Calculated properties

Task: estimate the r²SCAN result for monoclinic H1 Na2 P1 Zn1 (space group P2₁/m).
Answer: volume 16.9 Å³/atom

Task: estimate the r2SCAN+rVV10 result for BaPbZr2O6 (space group R3) (remark: doubtful: it includes the strain energy of another functional's geometry).
Answer: energy of mixing from PbZrO3 and BaZrO3 in the R-3 structure -7.169 meV/atom

Task: estimate the PBEsol result for a (112̄0)-oriented rhombohedral Na1 Se2 Sm1 surface (space group R3̄m) (6.3 Å slab).
Answer: density of states within about 0.2 eV of the Fermi level 2.286 states/eV per atom, spin polarisation near the Fermi level 98.27 % and largest spin moment on one atom 5.432 μB

Task: estimate the r2SCAN+rVV10 result for Si2GeSb3Te9 (space group Cm) (remark: doubtful: it includes the strain energy of another functional's geometry).
Answer: formation energy -0.01 eV/atom

Q: What does PBEsol give for As substituting for P (next to 2 Ga and 2 In) in In3Ga5P2Sb6 (space group Pmm2) (1 in 4)?
A: The substitution energy is -0.07 eV.

Task: estimate the PBEsol+SOC result for NpOS (space group P4/nmm) (remark: doubtful).
Answer: density of states within about 0.4 eV of the Fermi level 1.494 states/eV per atom

Q: What does r²SCAN give for Hg substituting for In (site 2 of 2) in KInCl3 (space group R-3) (1 in 8)?
A: The lattice constant a is 7.738 Å, the lattice constant c is 17.79 Å, the mean distance from the doped site to its 6 nearest neighbours is 2.981 Å and the change in volume per atom is -1.684 %.

Task: estimate the r2SCAN+D3(BJ) result for a sheet of Hf2Sn3Se10 (space group C2/m) (1 layer).
Answer: ionization energy 6.19 eV

Q: What does HSE06 give for the point defect V_{Te}⁰ in tetragonal Be2 Cd1 Hg1 Te4 (space group I4̄) (40-atom supercell)?
A: The calculated widest gap near the Fermi level is 2.188 eV and the calculated gap between filled and empty levels is 2.188 eV.

Q: What does vdW-DF2 give for orthorhombic Ga2 P1 Sb1 (space group Pmn2₁)?
A: The elastic Debye temperature is 282.8 K.

Q: What does HISS give for Hf substituting for La in LaMnNP (space group P4/nmm) (1 in 8)?
A: The density of states within about 0.4 eV of the Fermi level is 0.134 states/eV per atom, the spin polarisation near the Fermi level is 32.84 %, the net spin moment of the cell is 30.57 μB and the largest spin moment on one atom is 4.073 μB.

Q: What does PBEsol give for As substituting for S (site 1 of 3) in a sheet of Hf2Pt2S3Se5 (1 in 9) (remark: doubtful)?
A: The electron affinity is 5.18 eV.

Q: What does HSE06+D3 give for a sheet of SnPtS2Se2 (space group Cm) (2 layers)?
A: The mean distance to the nearest neighbour is 2.456 Å, the height between the outermost atoms is 8.816 Å and the mean spacing of the layers is 5.932 Å.

Q: What does HSE03 give for a (101)-oriented tetragonal Co1 La1 Sb2 surface (space group P4/nmm) (4.0 Å slab)?
A: The calculated band gap is 0.00 eV.

Task: estimate the r²SCAN result for P substituting for O (site 1 of 3) in Ba2Hf3O8 (space group C2/m) (1 in 16).
Answer: net spin moment of the cell 1 μB and largest spin moment on one atom 0.341 μB

Q: What does r²SCAN give for Si substituting for Ge (site 1 of 2) in La8Ge5Bi (space group I-4) (1 in 10)?
A: The substitution energy is 0.49 eV.

Task: estimate the LDA result for a (112̄0)-oriented hexagonal Al1 Cu1 Ni1 Zr1 surface (space group P6̄m2) (10.3 Å slab) (remark: doubtful: it includes the strain energy of another functional's geometry).
Answer: surface energy 2.23 J/m2

Q: What does HSE06 give for monoclinic Pb3 S1 Se2 (space group P2₁/m)?
A: The volume is 28.4 Å³/atom.

Q: What does LDA give for trigonal Al10 As5 Ga2 Sb6 Si1 (space group P3m1) (intermediate pair configuration) (remark: doubtful: it includes the strain energy of another functional's geometry)?
A: The interaction energy of the pair (negative for attraction) is -0.021 eV.

Q: What does r²SCAN give for a (0001)-oriented rhombohedral Hf1 Pd3 surface (space group R3̄m) (18.3 Å slab)?
A: The surface energy is 1.65 J/m2.

Task: estimate the PBEsol result for a (001)-oriented orthorhombic Al3 Ir1 surface (space group Cmcm) (16.9 Å slab).
Answer: work function 4.27 eV

Task: estimate the LDA result for In substituting for Sn in WSnS2Se2 (space group P-6m2) (1 in 4).
Answer: density of states within about 0.4 eV of the Fermi level 0.299 states/eV per atom

Task: estimate the PET-MAD-S 1.6 (machine-learned potential) result for the point defect Li_{Pt} in fluorite-type PtAl₂ (1/16 substitution).
Answer: substitution energy 3.84 eV

Task: estimate the PBEsol+DMFT result for tetragonal As3 Ir4 La2 Mn1 (space group P4̄m2) (remark: not the ground state).
Answer: largest lasting moment of a d shell in the paramagnet 3.459 μB and largest instantaneous moment of a d shell 3.641 μB

Task: estimate the rVV10 result for the point defect Se_{S}⁰ (site 3 of 7) in monoclinic Hf3 S7 Se1 Ti1 (space group Cm) (36-atom supercell).
Answer: calculated widest gap near the Fermi level 0.365 eV and calculated gap between filled and empty levels 0.365 eV

Q: What does PBEsol give for the point defect Y_{La} in tetragonal La1 P1 Rh1 (space group I4₁md) (1/10 substitution)?
A: The substitution energy is 0.01 eV.

Q: What does HSE06 give for CsYbI3 (space group Pnma) (remark: 4f levels left out)?
A: The calculated band gap is 4.91 eV.

Q: What does HSE06 give for a (010)-oriented orthorhombic Ag1 O8 Sc1 Te2 surface (space group Cmmm) (10.7 Å slab)?
A: The ionization energy is 6.67 eV.

Q: What does HSE06 give for the point defect Sb_{Cd} in orthorhombic Ag2 Cd1 S4 Si1 (space group Pmn2₁) (1/4 substitution)?
A: The substitution energy is 2.50 eV.

Q: What does AM05 give for Hf3SnO8 (space group P-43m)?
A: The volume is 11.0 Å³/atom.

Q: What does r²SCAN give for the point defect Seᵢ⁰ in orthorhombic Ga₂Se₃ (45-atom supercell)?
A: The largest shift of a host atom is 1.278 Å.

In experiments on F2 H1 Na1 (R-3m), a = 3.474, c = 13.75 Å (diffraction).
Task: estimate the r²SCAN result for rhombohedral F2 H1 Na1 (space group R3̄m) (remark: doubtful).
Answer: lattice constant a 3.397 Å